Calculated properties

formula & space group & system & theory & remark & result & observed \\
\hline
Mg$_4$NiO$_5$ & R-3m, #166 & temperature: 300 & Boltzmann equation in PET-OMat, on a structure that the potential relaxed and DFT didn't & without scattering by spins & average κ$_L$ at 300 K (MLIP, BTE) 16.98 W/m-K; largest principal value of the lattice thermal conductivity tensor at 300 K (machine learning interatomic potential, phonon BTE) 19.13 W/m-K; smallest principal value of the MLIP-based BTE lattice thermal conductivity tensor at 300 K 12.69 W/m-K; κ$_L$ anisotropy (max/min) at 300 K from the phonon BTE with an ML potential 1.51; directionally averaged lattice thermal conductivity κ$_L$ of the isotopically pure crystal at 300 K from the phonon BTE with an ML potential 18.37 W/m-K; κ$_{ph}$(300 K) along a from Boltzmann transport with a machine-learned force field 19.13 W/m-K & - \\
Ti$_3$Al$_7$C$_2$ & P-3m1, #164 & - & r²SCAN & - & room-temperature resistivity 14.0 μΩ-cm & - \\
K$_6$ScHf$_2$Te$_6$Cl$_3$ & P-31m, #162 & wavelength: 555, thickness: 200 & r²SCAN+rVV10, for the best-conducting or the mean polarisation & - & lowest plasmon energy (best-conducting or mean polarization) 1.03 eV & - \\
NbSe$_4$ & P4/mcc, #124 & - & r²SCAN & - & rms Fermi velocity 5.50 10⁵ m/s; a-axis plasma energy ħω_p 2.26 eV; plasma frequency along the b axis 2.26 eV; Drude plasma frequency for E ∥ c 3.80 eV & - \\
Na5Ca4(AsO4)4F & I-4 & - & r²SCAN, quasi-harmonic to first order & - & average linear CTE at 300 K (r2SCAN) 18.5 10⁻⁶/K; average Grüneisen parameter at 300 K (r2SCAN) 1.55; (∂P/∂T)_V at 300 K (r2SCAN) 3.81 MPa/K & - \\
RhGa5 & I4/mcm & - & isotropic Eliashberg theory in PBEsol & - & superconducting critical temperature T$_c$ from the isotropic Eliashberg equations 3.2 K & - \\
MgCdSb$_4$ & C2, #5 & - & HSE & - & theoretical smallest direct gap 1.30 eV & - \\
Sr$_2$RuC$_{18}$H$_{18}$Cl$_6$ & P-3, #147 & - & the Bethe-Salpeter equation (on r²SCAN's bands) & - & S$_1$ exciton binding energy (BSE) 2.398 eV; energy spacing from the lowest singlet exciton (S$_1$) to the first nondark one 2326 meV; singlet–triplet exchange splitting of the lowest exciton 526.2 meV & - \\
barium hexafluorostannate & R$\bar{3}$ & temperature: 300 & HSE & - & lattice thermal conductivity along the most conductive direction at 300 K from the Boltzmann transport equation with HSE06 1.09 W/m-K; average isotopically pure lattice thermal conductivity at 300 K (BTE, HSE06) 1.01 W/m-K; 4-phonon scattering normalised by total scattering for heat-transporting modes at 300 K (phonon Boltzmann equation, HSE06 hybrid DFT) 29.7 %; phonon mean-free-path at a normalised accumulated thermal conductivity of 0.5 at 300 K (Peierls–Boltzmann equation, HSE06) 1.5 nm; a-axis lattice thermal conductivity at 300 K (BTE, HSE06) 0.98 W/m-K; κ$_L$ along b at 300 K (BTE, HSE06) 0.98 W/m-K & - \\
MnF$_2$ & Pa-3, #205 & - & HSE & - & theoretical band-gap energy 4.66 eV & MnF2 (rutile, P42/mnm): band gap = 9.0 eV \\
Rb$_4$Pt$_3$S$_5$ & R3c, #161 & - & r²SCAN & - & average volume per atom 28.1 Å^3/atom & - \\
Ag$_2$ZrV$_5$Te$_8$ & P-1, #2 & - & r²SCAN & - & bulk modulus B 45 GPa & - \\
Zr$_3$Al & Pm-3n, #223 & - & GGA-PBEsol & - & average volume per atom 20.6 Å^3/atom & Zr3Al (Pm-3m): volume = 21.18 Å³/atom (diffraction) \\
CsTl$_3$Sn$_4$S$_6$ & P-1, #2 & - & r²SCAN+rVV10 & - & theoretical smallest direct gap 1.36 eV & - \\
Gd2Y2O4TeF2 & P21/c & - & r²SCAN & - & net spin moment 0.00 μ_B/atom & - \\
AgCdSbSe$_4$ & I-4, #82 & bands: hse06, direction: fastest, kelvin: 300, field: 100, length: 50 & ensemble Monte Carlo (on r²SCAN's valleys corrected by HSE06) & - & average electron transit velocity for the first 50 nm traveled in a 100 kV/cm field 1.95 10⁷ cm/s; electron mobility parallel to the electric field (Monte Carlo) 1000 cm2/V·s & - \\
TlIn$_5$P$_6$ & P31m, #157 & (11-20) slab & r²SCAN+rVV10 & - & surface energy σ 0.71 J m-2 & - \\
Mg$_2$Pd$_3$O$_8$ & C2/m, #12 & wavelength: 193 & HSE06 with independent particles, at long wavelengths & - & independent-particle refractive index n(λ → ∞) from the HSE06 band structure 2.44; static birefringence Δn (HSE06, IPA) 0.190 & - \\
Na2BaCd4 & I4/mmm & - & r²SCAN & - & modulus of elasticity in shear 11 GPa; E 29 GPa & - \\
Ba2Y2ZrTiN6 & C2 & - & HSEsol, of the electrons alone, at long wavelengths & - & optical birefringence 0.122; refr. index 2.618 & - \\
CoGa$_4$Al & I4/mcm, #140 & (1 0 0) slab, without spin polarization & r²SCAN & - & surface energy σ 1.06 J m-2 & - \\
Ca3InTe4 & Pm-3m & (110) surface & r²SCAN & - & surface energy σ 0.47 J m-2 & - \\
HfNbCu & P4/nmm, #129 & - & r²SCAN & - & formation enthalpy -0.10 eV/atom & - \\
NaCuAl$_2$Te$_4$ & I-4, #82 & - & an optimally tuned hybrid (PBE-based) & - & tuned fraction of short-range exact exchange 38.2 %; spread of the WF selected for tuning 2.96 Å² & - \\